## HfThCl8 (space group I-4m2), +0.5% biaxial strain in the (110) plane
r²SCAN results
E_strained − E_unstrained: 0.218 meV per atom
average in-plane stress (tensile positive): 0.272 GPa

## In2GaAlP3Bi (space group Cm)
PBE0 results
calculated band-gap energy: 1.08 eV

## hexagonal PdIrMg4Ge2 (space group P-6m2)
r2SCAN-L results
D(E) averaged from about 0.2 eV below to about 0.2 eV above EF: 0.174 states/eV per atom

## rhombohedral BiLi2NaI6 (space group R3)
HSE results
average volume per atom: 36.1 Å³ per atom

## cubic InCoSb (space group F-43m)
HISS results
D(E) averaged from about 0.2 eV below to about 0.2 eV above EF: 0.394 states/eV per atom
⟨vF⟩: 7.969 10⁵ m/s

## hexagonal Fe2CuAgO4 (space group P-6m2)
HSE03 results
remark: doubtful: the run may have ended in a false, metastable or unconverged electronic or spin state
maximum atom-resolved spin moment: 0.977 μ_B

## rhombohedral Cu2AuNi (space group R3m)
r²SCAN results
E_form: 0.14 eV atom⁻¹

## monoclinic Sc4PAsBi2 (space group P2/m), at 1.5 GPa
r²SCAN results
a: 6.849 Å
b-axis length: 3.950 Å
c: 7.081 Å
density ρ: 6.443 g/cm^3
mean nearest-neighbor separation: 2.763 Å
minimum distance from Sc to its nearest neighbors: 2.689 Å

## monoclinic InAlZn4Sr2Si2 (space group C2)
MACE-MPA-0 (machine-learned potential) results
modulus of rigidity (Hill average): 34.16 GPa
aggregate Young's modulus Y (VRH): 84.97 GPa
highest Gamma-point phonon wavenumber of the calculated cell: 304.4 cm-1
formation energy referenced to the Imm2 phases of SrZn2AlSi and SrZn2InSi: 0.280 meV per atom
νH: 0.243
longitudinal wave speed cL in a polycrystal: 4.472 km s⁻¹

## orthorhombic Sn3Co6Zr2Hf (space group Immm)
PET-OMat-S (machine-learned potential) results
modulus of rigidity (Hill average): 83.32 GPa
aggregate Young's modulus Y (VRH): 209.8 GPa
νH: 0.259
longitudinal wave speed cL in a polycrystal: 5.176 km s⁻¹
polycrystalline shear wave velocity: 2.950 km s⁻¹
ΘD (elastic): 391.7 K

## hexagonal Mo3WS8 (space group P-6m2), +3.38% shear strain between [1-100] and [0001]
HISS results
calculated minimum direct energy gap: 1.929 eV

## orthorhombic ZrSbSe (space group Immm)
MS-PBEl results
average volume per atom: 23.4 Å³ per atom

## Cs3WO3F3 (space group R3)
CHGNet 0.3.0 (machine-learned potential) results
average volume per atom: 22.8 Å³ per atom

## orthorhombic HgZn3Se4 (space group Amm2)
vdW-DF3-opt2 results
E_form: -0.46 eV atom⁻¹

## rhombohedral CrMo2VO6 (space group R3)
r2SCAN+rVV10 results
average volume per atom: 9.7 Å³ per atom

## Ba4N2HCl (space group R-3m), on the lattice of Sr4N2HCl
optB86b-vdW results
calculated minimum direct energy gap: 0.564 eV

## InGa3TiSb5 (space group R3m)
WC results
D(E) averaged from about 0.2 eV below to about 0.2 eV above EF: 0.406 states/eV per atom
spin polarization near EF: 91.77 %
maximum atom-resolved spin moment: 1.041 μ_B

## Sb2S2Se (space group R-3m)
PET-MAD-S 1.6+D3(BJ) (machine-learned potential) results
modulus of rigidity (Hill average): 20.35 GPa
aggregate Young's modulus Y (VRH): 51.45 GPa
elastic constant C11: 75.55 GPa
elastic constant C12: 23.99 GPa
elastic constant C13: 23.19 GPa
elastic constant C33: 45.24 GPa

## cubic InAgIrMg (space group F-43m)
HSE results
wavenumber of the lowest-lying optical phonon at the Brillouin zone centre (negative if imaginary): 92.27 cm-1

## 4H-SnS2 (space group P63mc)
evGW0@r2SCAN results
calculated minimum direct energy gap: 2.901 eV
experiment: SnS2 (P-3m1): smallest direct gap = 2.88 eV (optical measurement)

## orthorhombic Sn2Si2CGe3 (space group Amm2)
r²SCAN results
mean nearest-neighbour distance of Sn: 2.246 Å

## tetragonal ZnCuRu (space group P4/nmm), on the lattice of RuCuAl
MS-B86bl results
D(E) averaged from about 0.2 eV below to about 0.2 eV above EF: 0.283 states/eV per atom

## rhombohedral Al2GaIn2Sb5 (space group R3m), at 2 GPa
HSE results
calculated band-gap energy: 0.67 eV

## cubic Bi3Ca4Au4Sb (space group P-43m)
GGA-PBEsol results
longitudinal wave speed cL in a polycrystal: 3.338 km s⁻¹
polycrystalline shear wave velocity: 1.800 km s⁻¹
ΘD (elastic): 201.1 K